Calculated properties

Calculations on N₉Si₃Y₅ [Cmce, orthorhombic] with DFT-HSE06 yield an E_f of -1.50 eV per atom. Calculations on EuGe2-type CaSi₂ with rev-vdW-DF2 yield an E_f of -0.41 eV per atom. Experiment gives CaSi2 (R-3m) a formation enthalpy of -113 kJ/mol, or -0.392 eV per atom (give or take 0.017, at 298 K, from vapour pressures by Knudsen effusion). Calculations on Fe₁₇Tc₁₂ [I4̄3m, cubic] with DFT-r2SCAN yield an E_f of 0.16 eV per atom. With DFT-r2SCAN, we obtain for HfBe2 [P6/mmm] an E_f of -0.20 eV per atom. Calculations on BiCoO₃ [Pnma, orthorhombic] with DFT-r2SCAN yield an E_f of -1.21 eV per atom. With r²SCAN+rVV10, we obtain for Rb2Tl2Br5 [Ima2] an E_f of -1.27 eV per atom. Calculations on Cs₂GeHgTe₄ [I4̄2m, tetragonal] with r²SCAN+rVV10 yield an E_f of -0.66 eV per atom. Calculations on Si₇Sr₅ [P6̄2m, hexagonal] with r²SCAN+rVV10 yield an E_f of -0.49 eV per atom. With DFT-r2SCAN, we obtain for As₃Ge₃K [Pnma, orthorhombic] an E_f of -0.26 eV per atom. With DFT-r2SCAN, we obtain for Ba₁₀O₃Sb₄ [I4/mmm, tetragonal] an E_f of -1.77 eV per atom. Calculations on baryte (BaO₄S) with r²SCAN+rVV10 yield an E_f of -2.52 eV per atom. In the lab, BaO4S (Pnma) shows a formation enthalpy of -1473.2 kJ/mol (298 K). Calculations on CClLaN₂ [P2₁/m, monoclinic] with DFT-HSE06 yield an E_f of -1.33 eV per atom. Calculations on AgPtRb [Pc, monoclinic] with DFT-r2SCAN yield an E_f of -0.09 eV per atom. Calculations on Ca4HfN4 [P-1] with DFT-HSE06 yield an E_f of -1.16 eV per atom. Calculations on B₂GeNi₅O₁₀ [Pmc2₁, orthorhombic] with r²SCAN+U yield an E_f of -1.73 eV per atom. Calculations on CTlZr₃ [Pm3̄m, cubic] (spin-restricted) with DFT-r2SCAN yield an E_f of -0.53 eV per atom. Calculations on Rb₂Te₇Tl₁₂ [P3̄, trigonal] with DFT-HSE06 yield an E_f of -0.45 eV per atom. Calculations on CPtTi₃ [R3̄c, rhombohedral] with DFT-r2SCAN yield an E_f of -0.94 eV per atom. Calculations on Cu₆La₂Sr [P6/mmm, hexagonal] with DFT-r2SCAN yield an E_f of -0.13 eV per atom. Calculations on Ba3Sc2F12 [Immm] with DFT-r2SCAN yield an E_f of -4.20 eV per atom. With DFT-r2SCAN, we obtain for eta-Ni₂OTi₄ an E_f of -1.15 eV per atom. Calculations on InHf4N3 [P63/mmc] with DFT-r2SCAN yield an E_f of -1.55 eV per atom. With r²SCAN+U, we obtain for Ca₃Cr₂O₇ [Cmc2₁, orthorhombic] an E_f of -2.75 eV per atom. Calculations on V2C [P-31m] with DFT-r2SCAN yield an E_f of -0.56 eV per atom. In the lab, V2C (phase not stated) shows a formation enthalpy of -147.28 kJ/mol (298 K). With r²SCAN+U, we obtain for Fe₂MnO₄ [Imma, orthorhombic] an E_f of -1.80 eV per atom. In the lab, Fe2MnO4 (spinel, Fd-3m) shows a formation enthalpy of -293.5 kcal/mol (298 K, galvanic cell EMF). Calculations on S₂Y₄Zn [Cmcm, orthorhombic] with DFT-r2SCAN yield an E_f of -1.44 eV per atom. Calculations on Bi₂₄Nb₂O₄₁ [P222, orthorhombic] with DFT-PBEsol yield an E_f of -1.39 eV per atom. With DFT-r2SCAN, we obtain for Gd3ONSe2 [C2/m] an E_f of -2.51 eV per atom. Calculations on Au₂Ca [Imma, orthorhombic] with DFT-r2SCAN yield an E_f of -0.77 eV per atom. Calculations on GaMg₈ [I4/mmm, tetragonal] with DFT-r2SCAN yield an E_f of -0.02 eV per atom. With DFT-r2SCAN, we obtain for Ca2HfO4 [C2/m] an E_f of -3.36 eV per atom. With r²SCAN+U, we obtain for BiCo₂O₆ [P3̄1m, trigonal] an E_f of -0.98 eV per atom.